Within DFT-r2SCAN, Mg3TeSe2 (Immm) (ε_biax = -1% in the (010) plane) is found to have a mean atomic volume of 22.1 Å^3/atom.

wurtzite indium arsenide (P63mc) was studied in DFT (LDA), where its mean atomic volume equals 27.5 Å^3/atom. When InAs (F-43m) is measured, the volume is 27.79 Å³/atom (diffraction).

Within DFT-PBEsol, SnAu2SbBi2 (Cm) is found to have a mean atomic volume of 26.8 Å^3/atom.

Ru2AgNiAl4 (P4mm) was studied in WC, where its mean atomic volume equals 13.7 Å^3/atom.